SrIr2In2 in I4/mmm, Al substituting for In, 1 in 10 | HSE06 | ΔE_sub -0.70 eV
Al3CuNi in R3m, no. 160 | PBEsol | average DOS within approximately ±0.2 eV of the Fermi level 0.388 states/eV per atom | G_Hill 58.03 GPa | Young's modulus (Voigt–Reuss–Hill average) 150.2 GPa | elastic constant C11 179.1 GPa | elastic constant C12 96.94 GPa | elastic constant C13 66.97 GPa
Cu2LaPt3 in P6/mmm, no. 191, neutral La on the Cu site, 36-atom cell | r²SCAN | average DOS within approximately ±0.4 eV of the Fermi level 0.442 states/eV per atom
Fe2Ir9Ni in P4/mmm, no. 123, neutral Ni on the Fe site, 48-atom cell | PBEsol (remark: doubtful) | average DOS within approximately ±0.4 eV of the Fermi level 1.214 states/eV per atom | DOS spin polarization near E_F 3.82 % | net magnetic moment of the simulation cell (spin only) 1.555 μ_B | largest on-site spin moment 2.185 μ_B
Ca2LaMg3 in P4/mmm, no. 123, Sr dopant on a La site, 1 in 4 | HSE06 | average DOS within approximately ±0.4 eV of the Fermi level 0.764 states/eV per atom
B2Nb3Ru5 in P4/mbm, no. 127, P dopant on a B site, 1 in 8 | optPBE-vdW | average DOS within approximately ±0.4 eV of the Fermi level 0.477 states/eV per atom
Co2Ni3Pt2(101) in I4/mmm, no. 139, 7.8 Å film | r²SCAN | average DOS within approximately ±0.2 eV of the Fermi level 1.049 states/eV per atom | DOS spin polarization near E_F -57.87 % | largest on-site spin moment 2.118 μ_B
MgTiIrRh in F-43m | PBEsol | average DOS within approximately ±0.4 eV of the Fermi level 0.259 states/eV per atom
alpha-PbCl2-type F2Mn(001), 3.4 Å film | vdW-DF2 (remark: not the ground state) | conduction band minimum below the vacuum level 4.17 eV
Mo3Ta2Ti in P4/mmm, no. 123, neutral Ta vacancy defect, 24-atom cell | LAK | average DOS within approximately ±0.4 eV of the Fermi level 1.104 states/eV per atom
Cl4H2O2Rb2Se in Cmc2_1, no. 36, neutral Li at an interstitial site, 44-atom cell, from the pure elements | LDA (remark: doubtful: it includes the strain energy of another functional's geometry) | E_form -2.17 eV
NSc2Zn(001) in Cmcm, no. 63, 8.8 Å film | PBEsol | surface energy σ 1.49 J/m^2
InGaTe3 in Cc, (010) surface, 19.2 Å film | HSE12s | conduction band minimum below the vacuum level 4.16 eV
O7P2Zr(001) in Pnnm, no. 58, 8.2 Å film | LDA | calculated direct band gap 1.649 eV
Ir3V in Pm-3m, no. 221, In dopant on an Ir site, 1 in 24 | vdW-DF-cx | average DOS within approximately ±0.4 eV of the Fermi level 0.708 states/eV per atom
O6Ta2Zn(001) in P4_2/mnm, no. 136, 9.2 Å film | r²SCAN | conduction band minimum below the vacuum level 4.75 eV
orthorhombic CoGeMn(010), 3.7 Å film | HSEsol | vacuum work function 4.11 eV
Ag6CaGa4 in P-6m2, no. 187, Pb dopant on an Ag site (10-fold site), 1 in 18 | r²SCAN | average DOS within approximately ±0.4 eV of the Fermi level 0.318 states/eV per atom
As3P2SbSc6 in C2/m, no. 12 | r²SCAN | Debye characteristic temperature from elastic data 426.9 K
AsErPPd(100) in P4/nmm, no. 129, 3.9 Å film | PBEsol+SOC | vacuum work function 4.29 eV
Sc6IrAs2 in P-62m | PBEsol | ΔH_f -0.93 eV/atom
Cl3SnTl in P-1, no. 2, In dopant on a Sn site, 1 in 6 | DD-PBE0 | calculated energy gap between occupied and unoccupied states 1.756 eV | net magnetic moment of the simulation cell (spin only) 1 μ_B | largest on-site spin moment 0.409 μ_B
V5Cu in Cmmm, (010) surface, 6.0 Å film | PBEsol | surface energy σ 3.20 J/m^2
Nb3S4 in P6_3/m, no. 176, B dopant on a S site (6-fold site), 1 in 16 | r²SCAN | ΔE_sub 2.43 eV
MoTa(100) in P4/nmm, no. 129, 4.8 Å film | r2SCAN+SOC (remark: doubtful: it includes the strain energy of another functional's geometry) | surface energy σ 3.44 J/m^2
Al2NP in Cm, no. 8 | PBEsol | ΔH_f -0.90 eV/atom
xifengite (Fe5Si3) | BLYP | average DOS within approximately ±0.4 eV of the Fermi level 0.922 states/eV per atom | DOS spin polarization near E_F -36.72 % | largest on-site spin moment 1.745 μ_B; vs measured: ordered moment 1.55 μB (D8_8 (Mn5Si3 type), for Fe, 0 K, 6g site)
AuNiSn3(110) in P2_1/c, no. 14, 9.2 Å film | SevenNet-0 (machine-learned potential) | surface energy σ 0.30 J/m^2
Mg4GaSn in P4/mmm, (101) surface, 15.2 Å film | HSE06 | vacuum work function 3.69 eV
Ir2NiO6(101) in P4_2/mnm, no. 136, 8.0 Å film | PBEsol | magnetization M 0.06 μB per atom
tetragonal C2Y(001) in I4/mmm, no. 139, 9.2 Å film | HSE06 | calculated energy gap 0.00 eV; vs measured: bulk C2Y (I4/mmm): band gap 0 eV (a metal, no gap)
Mo4W5(100) in C2/m, no. 12, 14.1 Å film | r²SCAN | vacuum work function 4.00 eV